Simulation summary

Crystal, Space group, Case, Method, Result, expt.
trigonal MgS (magnesium sulphide), "P3m1, No. 156", biaxially strained by +2% in the (0001) plane, PBE, strain energy per atom 5.686 meV/atom; average in-plane stress (tensile positive) 1.936 GPa, -
Mn3Zn, I4/mmm, -, PBEsol, DOS within ~0.2 eV of EF 0.916 states/eV per atom; ⟨vF⟩ 2.973 10⁵ m/s; spin polarization ratio near the Fermi energy -33.19 %; largest local magnetic moment (spin contribution) 2.261 μ_B, -
WMoS4, Cm, -1.2% biaxial strain in the (100) plane, PBE, calculated lowest direct band-gap energy E_dir 1.331 eV, "unstrained WMoS4 (alloy, P63/mmc): smallest direct gap 1.92 eV (80 K, reflectance)"
germanium-II, -, -, PBE, atomic volume 19 Å3/atom, "Ge (Fd-3m): volume 22.64 Å³/atom (298 K, diffraction)"
Mg2ZnO3, P-3m1, "+3% biaxial strain in the (0001) plane, other dimensions held", PBE+D3(BJ), strain energy per atom 20.24 meV/atom; average in-plane stress (tensile positive) 10.59 GPa, -
rhombohedral SnZn₃MgO₆, "R3m, No. 160", -, SevenNet-l3i5 (machine-learned potential), atomic volume 12 Å3/atom, -
hexagonal close-packed aluminum, -, biaxially strained by -1% in the (0001) plane, PBE, DOS within ~0.2 eV of EF 0.423 states/eV per atom; ⟨vF⟩ 14.75 10⁵ m/s; average in-plane stress (tensile positive) -1.323 GPa, -
trigonal InCu₂Ag, "P3m1, No. 156", -, PBE, ⟨vF⟩ 9.281 10⁵ m/s, -
NaCl-type lithium bromide, -, strained +1.8% in shear between [001] and [110], PBE, low-frequency dielectric constant 18, unstrained LiBr (Fm-3m): static permittivity 13.25 (tabulated)
CoCu, R-3m, -, MACE-MPA-0 (machine-learned potential), bulk modulus K 175 GPa, -
hexagonal SiSbAsO₇, "P6₃, No. 173", biaxially strained by +2.4% in the (112̄0) plane, r2SCAN+D4, calculated lowest direct band-gap energy E_dir 2.399 eV, -
Cu5Zn8, I-43m, -, PBE, atomic volume 13 Å3/atom, volume 13.46 Å³/atom (diffraction)